At the r2SCAN+D3(BJ) level, the Ge<sub>P</sub> defect (site 2 of 2) in Ga<sub>5</sub>AlP<sub>2</sub>As<sub>4</sub> (P3m1) (1 in 8) (remark: doubtful: the moment doesn't fit the electron count, so bands are partly filled on this k-mesh) shows a net μ<sub>spin</sub> per cell of 0.556 μB and a maximum atom-resolved spin moment of 0.083 μB.
At the DFT (PBEsol) level, the B<sub>i</sub><sup>0</sup> defect in TiNiSi<sub>4</sub> (C2/m) (36-atom cell, from the pure elements) shows an E<sub>form</sub> of 0.48 eV.
At the PET-OMAD-S (machine-learned potential) level, the V<sub>Au</sub><sup>0</sup> defect in BaPd<sub>2</sub>Au<sub>4</sub> (I4/mmm) (28-atom cell, from the pure elements) shows an E<sub>form</sub> of 0.68 eV.
At the DFT (r2SCAN) level, the V<sub>Al</sub><sup>0</sup> defect (11-fold site) in FeCo<sub>2</sub>Al<sub>8</sub> (Immm) (33-atom cell) (remark: not the ground state) shows a N(E) within ~0.4 eV of E<sub>F</sub> of 0.283 states/eV per atom, a spin polarization near the Fermi level of 5.59 %, a net μ<sub>spin</sub> per cell of 3.858 μB and a maximum atom-resolved spin moment of 2.033 μB.
According to DFT (r2SCAN), Co2SiGe (Cm) has an enthalpy of formation of -0.21 eV/atom.
At the DFT (r2SCAN) level, hcp Co shows a N(E) within ~0.4 eV of E<sub>F</sub> of 0.813 states/eV per atom, a spin polarization near the Fermi level of -69.76 % and a maximum atom-resolved spin moment of 1.768 μB. As measured, Co (P63/mmc) has an ordered moment of 1.71 μB (powder, for Co).
At the hybrid DFT (HSE06) level, a (110)-oriented Nb<sub>2</sub>RuTe<sub>4</sub> surface (C2/m) (10.6 Å film) (remark: doubtful: it includes the strain energy of another functional's geometry) shows a surface formation energy of 0.69 J m-2.
According to MACE-MPA-0 (machine-learned potential), a (110)-oriented B27-TiB surface (6.8 Å film) has a surface formation energy of 3.18 J m-2.
According to DFT (r2SCAN), the Li<sub>Na</sub> defect (site 2 of 2) in KNa<sub>2</sub>BiBr<sub>6</sub> (R3) (1 in 6) has an energy of substitution of 0.26 eV.
At the DFT (r2SCAN) level, the Pt<sub>Fe</sub> defect in FeIrCo<sub>4</sub> (Pmmm) (1 in 6) (remark: not the ground state) shows a N(E) within ~0.4 eV of E<sub>F</sub> of 0.857 states/eV per atom, a spin polarization near the Fermi level of -56.16 %, a net μ<sub>spin</sub> per cell of 65.27 μB and a maximum atom-resolved spin moment of 3.015 μB.
According to DFT (r2SCAN), TaMoO4 (I41md) has an enthalpy of formation of -2.48 eV/atom.
At the r2SCAN+rVV10 level, a (0001)-oriented MnNi<sub>3</sub> surface (P6<sub>3</sub>/mmc) (6.1 Å film) shows a work function φ of 4.70 eV.
According to r2SCAN+SOC, the (101) surface of Nb2Cu (I4/mcm) (3.8 Å film) (remark: doubtful: it includes the strain energy of another functional's geometry) has a surface formation energy of 2.24 J m-2.
At the BLYP level, MgPtAgGa (F-43m) shows a calculated E<sub>g</sub> of 0.00 eV.
According to DFT (PBEsol), Au<sub>2</sub>CuIn (I4/mmm) has a Debye temperature from elastic constants of 155.0 K.
According to HSE03, a (10-10)-oriented Fe<sub>3</sub>As surface (P6<sub>3</sub>/mmc) (8.7 Å film) (remark: doubtful: it includes the strain energy of another functional's geometry) has a surface formation energy of 0.62 J m-2.
According to DFT (r2SCAN), a (001)-oriented Mn<sub>2</sub>Ge surface (I4/mmm) (6.1 Å film) has a N(E) within ~0.2 eV of E<sub>F</sub> of 0.745 states/eV per atom, a spin polarization near the Fermi level of 26.16 % and a maximum atom-resolved spin moment of 3.189 μB.
According to hybrid DFT (HSE06), orthorhombic YVO<sub>3</sub> has a mean atomic volume of 11.2 Å³/atom. Experiment gives YVO3 (Pnma) a volume of 11.14 Å³/atom (diffraction).
According to DFT-LDA, CsHSe (P2<sub>1</sub>/m) has a direction-averaged hole mass m<sub>h</sub> (harmonic mean) of 0.879 m_e.
At the DFT (PBEsol) level, a (0001)-oriented Co<sub>2</sub>GaGe<sub>2</sub> surface (P-3m1) (14.1 Å film) shows a N(E) within ~0.2 eV of E<sub>F</sub> of 0.431 states/eV per atom.
At the DFT (PBEsol) level, the Ga<sub>In</sub> defect (site 2 of 2) in ScIn<sub>2</sub>CrO<sub>6</sub> (R3) (1 in 8) shows a net μ<sub>spin</sub> per cell of 12 μB and a maximum atom-resolved spin moment of 2.505 μB.
According to DFT (PBEsol), Cs<sub>2</sub>K<sub>2</sub>Zn<sub>4</sub>SbP<sub>3</sub> (Cm) has a formation energy referenced to the P-3m1 phases of CsKZn<sub>2</sub>Sb<sub>2</sub> and CsKZn<sub>2</sub>P<sub>2</sub> of 26.38 meV per atom.
According to DFT-LDA, a (001)-oriented VCr<sub>2</sub> surface (I4/mmm) (17.2 Å film) has a work function φ of 4.00 eV.
At the r2SCAN+SOC level, a (10-11)-oriented Ta<sub>7</sub>Ir<sub>6</sub> surface (R-3m) (13.4 Å film) shows a N(E) within ~0.2 eV of E<sub>F</sub> of 0.877 states/eV per atom.